Benchmark for BeAl2O4 (Pnma)

Bulk modulus
- lab: 242 GPa (olivine, single crystal, 300 K, isothermal, K' fixed at 4, natural sample, high-pressure X-ray diffraction)
- calculated, rVV10: 212 GPa
- calculated, SCAN: 240 GPa
- calculated, DFT (LDA): 238 GPa
- calculated, BLYP: 206 GPa
- calculated, DFT-HSE06: 238 GPa
- calculated, r2SCANh: 242 GPa
- calculated, optB88-vdW: 221 GPa
- calculated, DFT-PBEsol: 224 GPa
- calculated, MS2: 234 GPa
- calculated, the RPA on the bulk modulus (on r2SCAN's orbitals): 239 GPa
- calculated, PET-MAD, Reuss's bound at 300 K, on a structure that the potential relaxed and DFT didn't: 211 GPa
- calculated, DFT-PBE: 213 GPa
- calculated, PBE0: 238 GPa
- calculated, DFT-r2SCAN: 236 GPa

Transverse speed of sound
- lab: 6.529 km/s (olivine, 298 K, Hill average from single-crystal constants, ultrasonic pulse)
- lab: 6.56 km/s (single crystal, aggregate average of measured single-crystal elastic constants)
- calculated, DFT-r2SCAN: 6.64 km/s

Poisson's ratio
- lab: 0.3
- calculated, r2SCAN0: 0.219
- calculated, DFT-PBEsol: 0.223
- calculated, revTPSS: 0.221
- calculated, r2SCAN+rVV10: 0.219
- calculated, DFT-PBE: 0.222
- calculated, PBE0: 0.222
- calculated, BLYP: 0.222
- calculated, DFT-r2SCAN: 0.219
- calculated, r2SCAN+D4: 0.218
- calculated, vdW-DF2: 0.22
- calculated, DFT (LDA): 0.223
- calculated, PBE+D3: 0.219
- calculated, DFT-HSE06: 0.221
- calculated, HSE06+D3: 0.219

Density
- lab: 3.7 g/cm³ (chrysoberyl, from specific gravity)
- lab: 3.6997 g/cm³ (chrysoberyl, orthorhombic, X-ray)
- lab: 3.65 g/cm³ (chrysoberyl)
- lab: 3.76 g/cm³ (chrysoberyl, 298 K)
- calculated, DFT-r2SCAN: 3.71 g/cm³
- calculated, DFT-HSE06: 3.72 g/cm³
- calculated, PBE0: 3.72 g/cm³
- calculated, r2SCANh: 3.74 g/cm³
- calculated, r2SCAN+rVV10: 3.72 g/cm³
- calculated, DFT-PBE: 3.597 g/cm³
- calculated, r2SCAN+U: 3.71 g/cm³

Lattice thermal conductivity at 300 K
- lab: 0.23 W/(cm K), or 23 W/(m K) (thermal conductivity, alexandrite, 300 K)
- calculated, Boltzmann equation in r2SCAN: 28.4 W/(m K)
- calculated, DFT-r2SCAN: 28 W/(m K)

Grüneisen parameter at 300 K
- lab: 1.272 (olivine, 298 K, ultrasonic pulse)
- calculated, r2SCAN, quasi-harmonic to first order: 1.29
- calculated, a learned potential, quasi-harmonic to first order, on a structure that the potential relaxed and DFT didn't: 1.23